Calculations on Bi<sub>2</sub>PS<sub>3</sub>Sc<sub>6</sub> [C2/m] with DFT-r2SCAN yield a cell volume per atom of 20.9 Å^3/atom. With DFT-HSE06, we obtain for Au<sub>4</sub>SnSb (gold tin antimonide) [C2/m] a cell volume per atom of 21.2 Å^3/atom. With PET-OMAD-S+D3(BJ) (machine-learned potential), we obtain for TiAuIn intermetallic [F-43m] ((001) in-plane biaxial strain of +1%) a cell volume per atom of 19.9 Å^3/atom. Calculations on Ir2O3 [R-3c] with SCAN+rVV10 yield a cell volume per atom of 10.9 Å^3/atom. Calculations on Al2CS [P-4m2] (at 1.5 GPa) with PET-OMat-S (machine-learned potential) yield a cell volume per atom of 15.3 Å^3/atom. Calculations on Mn<sub>3</sub>Co intermetallic [Pm-3m] with DFT-r2SCAN (remark: doubtful) yield a cell volume per atom of 10.3 Å^3/atom. With SevenNet-l3i5 (machine-learned potential), we obtain for Ca<sub>2</sub>ZnAuN (calcium zinc gold nitride) [P4/mmm] a cell volume per atom of 19.3 Å^3/atom. Calculations on Mn2Fe4Al5Sn [Imm2] with DFT-PBEsol yield a cell volume per atom of 15.0 Å^3/atom. With mBEEF, we obtain for MnCo intermetallic [Pmma] ((001) in-plane biaxial strain of +0.5%) a cell volume per atom of 9.9 Å^3/atom. With r2SCAN+D3(BJ)-ATM, we obtain for CaSnAs<sub>2</sub> (calcium tin arsenide) [I-42d] a cell volume per atom of 29.0 Å^3/atom. Calculations on Hg<sub>7</sub>Se<sub>6</sub>Te [R3m] (2 GPa) with DFT-PBEsol yield a cell volume per atom of 28.6 Å^3/atom. Calculations on Nb<sub>3</sub>WS<sub>8</sub> (niobium tungsten sulfide) [C2/m] with r2SCAN+D3(BJ) yield a cell volume per atom of 18.8 Å^3/atom. With PET-OMat-S (machine-learned potential), we obtain for AgCdCuSe<sub>4</sub>Si [I-4] a cell volume per atom of 24.7 Å^3/atom. Calculations on antiperovskite AlCLa<sub>3</sub> with PET-OMat-S (machine-learned potential) yield a cell volume per atom of 28.1 Å^3/atom. Calculations on La<sub>2</sub>Zr<sub>2</sub>O<sub>7</sub> (lanthanum zirconium oxide) [C2/m] with PET-OMAD-S (machine-learned potential) yield a cell volume per atom of 18.4 Å^3/atom. In experiments on La2Zr2O7 (Fd-3m), the volume is 14.35 Å³/atom (diffraction). Calculations on alpha-Ga<sub>2</sub>O<sub>3</sub> [R-3c] with SevenNet-0 (machine-learned potential) yield a cell volume per atom of 10.1 Å^3/atom. In experiments on Ga2O3 (C2/m), the volume is 10.44 Å³/atom (273 K, diffraction). Calculations on InGa3AlN5 [R3m] with HISS yield a cell volume per atom of 11.7 Å^3/atom. Calculations on RuNi<sub>3</sub>Al<sub>4</sub> intermetallic [P4/mmm] with HISS yield a cell volume per atom of 12.0 Å^3/atom. Calculations on ordered CdGe<sub>0.5</sub>Si<sub>0.5</sub>P<sub>2</sub> [I-4] with DFT-PBEsol yield a cell volume per atom of 21.5 Å^3/atom. Calculations on ordered Ga<sub>0.75</sub>Al<sub>0.25</sub>As<sub>0.5</sub>Sb<sub>0.5</sub> [R3m] with Hartree-Fock yield a cell volume per atom of 26.9 Å^3/atom. Calculations on BaMg<sub>2</sub>N<sub>2</sub> (barium magnesium nitride) [P-3m1] with DFT-HSE06 yield a cell volume per atom of 15.6 Å^3/atom. Calculations on SrInAlTe<sub>4</sub> (strontium indium aluminum telluride) [P4/nbm] with PET-MAD-S 1.6 (machine-learned potential) yield a cell volume per atom of 35.5 Å^3/atom. Calculations on ordered RbNa<sub>0.5</sub>Li<sub>0.5</sub>S [P-4m2] with DFT-PBEsol yield a cell volume per atom of 25.2 Å^3/atom. Calculations on ordered YHf<sub>0.75</sub>Zr<sub>0.25</sub>Pb [C2/m] with DFT-PBEsol yield a cell volume per atom of 25.5 Å^3/atom. Calculations on Li3PO4 [P-43m] with DFT-r2SCAN yield a cell volume per atom of 15.2 Å^3/atom. In the lab, Li3PO4 (Pnma) shows a volume of 9.93 Å³/atom (diffraction). Calculations on Sr<sub>2</sub>BaGa intermetallic [P4mm] with SevenNet-0 (machine-learned potential) yield a cell volume per atom of 43.5 Å^3/atom. With DFT-PBEsol, we obtain for rocksalt PbSe a cell volume per atom of 28.4 Å^3/atom. When PbSe (Fm-3m) is measured, the volume is 28.67 Å³/atom (298 K, diffraction). Calculations on InGa<sub>3</sub>Al<sub>2</sub>N<sub>6</sub> (indium gallium aluminum nitride) [Cm] with DFT-r2SCAN yield a cell volume per atom of 11.7 Å^3/atom. Calculations on Hf<sub>2</sub>S<sub>2</sub>Se<sub>3</sub>TeV [Cm] with HSE06+D3(BJ) yield a cell volume per atom of 21.9 Å^3/atom. With DFT-PBEsol, we obtain for Cu<sub>2</sub>ZrSe<sub>3</sub> (copper zirconium selenide) [C2/m] a cell volume per atom of 20.3 Å^3/atom. With DFT-PBEsol, we obtain for AsBiMg<sub>2</sub>Rb<sub>2</sub> [P4mm] a cell volume per atom of 31.6 Å^3/atom. With DFT-PBEsol, we obtain for NaBeP [P63/mmc] a cell volume per atom of 16.9 Å^3/atom.